{"formula": "U₃ReO₁₂", "sg": "Im3̄m, cubic", "xc": "PBEsol+U", "volume [Å³/atom]": 16.7}
{"formula": "TaNiB", "sg": "Cmcm, orthorhombic", "case": "at 8 gigapascals", "xc": "r2SCAN+rVV10", "volume [Å³/atom]": 10.6}
{"formula": "Mo₃Ru₃Ga₂", "sg": "R3m, rhombohedral", "xc": "DFT (PBEsol)", "volume [Å³/atom]": 14.2}
{"formula": "InGaAsSb", "sg": "P4/mmm, tetragonal", "case": "at 1.5 gigapascals", "xc": "BEEF-vdW", "volume [Å³/atom]": 24.4}
{"formula": "LaTlS₂", "sg": "R3̄m, rhombohedral", "xc": "DFT (PBEsol)", "volume [Å³/atom]": 28.0}
{"formula": "MgScTi₄Ni₆", "sg": "I4/mmm, tetragonal", "case": "-0.8% uniaxial deformation along [110]", "xc": "r2SCAN meta-GGA", "volume [Å³/atom]": 14.0}
{"formula": "SrYAuS3", "sg": "P21/m", "xc": "MACE-MPA-0+D3(BJ) (machine-learned potential)", "volume [Å³/atom]": 22.8}
{"formula": "V₂Al", "sg": "I4/mmm, tetragonal", "xc": "HSEsol", "volume [Å³/atom]": 13.6}
{"formula": "Cu₂HgSiSeTe₃", "sg": "Cm, monoclinic", "case": "ordered Cm structure with 67% unlike-atom pairs", "xc": "PET-MAD-S 1.6 (machine-learned potential)", "volume [Å³/atom]": 26.7}
{"formula": "PuSi", "sg": "Pnma, orthorhombic", "lab value": "volume 21.85 Å³/atom (diffraction)", "xc": "r2SCAN meta-GGA", "volume [Å³/atom]": 22.4}
{"formula": "C36H30O6", "sg": "P-1", "xc": "r2SCAN+D3(BJ)", "remark": "doubtful: the cell isn't fully relaxed", "volume [Å³/atom]": 9.2}
{"formula": "TiPtSi", "sg": "Pnma, orthorhombic", "xc": "DFT (PBEsol)", "volume [Å³/atom]": 14.5}
{"formula": "In₄NSb₃", "sg": "I222, orthorhombic", "case": "at 8 gigapascals", "xc": "DFT (PBEsol)", "volume [Å³/atom]": 21.1}
{"formula": "Lu₂Ni₂O₇", "sg": "Fd3̄m, cubic", "xc": "DFT (PBEsol)", "volume [Å³/atom]": 10.3}
{"formula": "GdOH", "sg": "R-3m", "xc": "r2SCAN meta-GGA", "volume [Å³/atom]": 13.3}
{"formula": "La₅LuSb₆", "sg": "C2/m, monoclinic", "xc": "r2SCAN meta-GGA", "volume [Å³/atom]": 34.1}
{"formula": "GeHF3", "sg": "P63", "case": "at 8 GPa", "xc": "rVV10", "volume [Å³/atom]": 10.4}
{"formula": "Cd3HgTe4", "sg": "Pc", "xc": "HSE06 hybrid DFT", "volume [Å³/atom]": 35.3}
{"formula": "LaFeO₃", "sg": "R3̄c, rhombohedral", "case": "all spins aligned parallel", "lab value": "LaFeO3 (Pnma): volume 12.14 Å³/atom (275 K, diffraction)", "xc": "r2SCAN meta-GGA", "remark": "doubtful", "volume [Å³/atom]": 12.2}
{"formula": "Ta₃Nb", "sg": "Cmcm, orthorhombic", "xc": "DFT (PBEsol)", "volume [Å³/atom]": 17.7}
{"formula": "EuOBr", "sg": "P4/nmm, tetragonal", "case": "+0.8% uniaxial deformation along [001]", "lab value": "unstrained EuOBr (P4/nmm): volume 20.57 Å³/atom (diffraction)", "xc": "r2SCAN+D3(BJ)", "volume [Å³/atom]": 20.6}
{"formula": "PbZn₅S₅Se", "sg": "P3m1, trigonal", "xc": "DFT (PBEsol)", "volume [Å³/atom]": 21.7}
{"formula": "Fe₃ZnCd₂", "sg": "P4/mmm, tetragonal", "xc": "SevenNet-l3i5 (machine-learned potential)", "volume [Å³/atom]": 14.9}
{"formula": "PbSnS2", "sg": "Amm2", "xc": "r2SCAN+rVV10", "volume [Å³/atom]": 24.8}